Formula, Space group, Case, Theory, Remark, ΔH_f [eV per atom], experimental value
In2Te5, C2/m, -, HSE06, doubtful: it includes the strain energy of another functional's geometry, -0.07, In2Te5 (phase not stated): formation enthalpy = -175.3 kJ/mol (298.15 K)
Cd₅ZnS₃Se₃, "P3m1, #156", -, PBEsol+D3(BJ), doubtful: it includes the strain energy of another functional's geometry, -0.55, -
CaAuAg₃ intermetallic, "I4mm, #107", -, SOGGA, -, -0.18, -
2H-NbS₂, -, -, optPBE-vdW, -, -1.21, NbS2 (phase not stated): formation enthalpy = -1.23 eV/atom (298.15 K)
InGa6Sb5As2, R3m, -, r2SCAN, -, -0.27, -
Nb₈Ga intermetallic, "I4/mmm, #139", -, PBEsol, -, -0.08, -
yttrium rhodium telluride Y₄RhTe₃, "Cmmm, #65", -, PBEsol, -, -1.20, -
titanium zirconium carbide TiZr₅C₆, "C2/m, #12", -, PBEsol, -, -0.89, -
barium platinum nickel selenide Ba₂PtNiSe₆, "Fm3̄m, #225", -, r2SCAN-L, -, -0.87, -
lead tin selenide PbSn₄Se₅, "C2/m, #12", -, PBEsol, -, -0.46, -
NaP₃O₄Br₂, "Amm2, #38", -, MACE-MPA-0 (machine-learned potential), -, -1.03, -
Mg6S5Te, R3, -, WC, -, -1.35, -
AgSbSeS, R3m, -, PET-OMAD-S (machine-learned potential), -, -0.18, -
MgHgZn4Te6, P3m1, -, HSE06, -, -0.61, -
CaYSe2, P4/mmm, -, PBEsol, -, -1.94, -
lead tin mercury telluride Pb₃SnHgTe₅, "R3m, #160", -, LAK, doubtful: it includes the strain energy of another functional's geometry, -0.24, -
uranium silicide U₃Si, "I4/mmm, #139", started as Fmmm, PET-OMat-S (machine-learned potential), -, -0.26, U3Si (I4/mcm): formation enthalpy = -100 kJ/mol (fluorine bomb calorimetry)
WIr₂Co intermetallic, "Ama2, #40", -, SCAN, doubtful: it includes the strain energy of another functional's geometry, -0.29, -
ZrTiSi, P-62m, -, HSE06, -, -0.89, -
Zr₄Ti₄Ag₃Au intermetallic, "I4mm, #107", -, SevenNet-l3i5 (machine-learned potential), -, -0.16, -
InAl₅AsSb₅, "P3m1, #156", -, r2SCAN, -, -0.29, -
calcium bismuth oxide CaBi₂O₆, "P3̄1m, #162", -, PBEsol, -, -1.44, -
Co4PtNi3, C2/m, -, LDA, doubtful: it includes the strain energy of another functional's geometry, 0.04, -
RaCaScPO₆, "F4̄3m, #216", -, r2SCAN, -, -2.94, -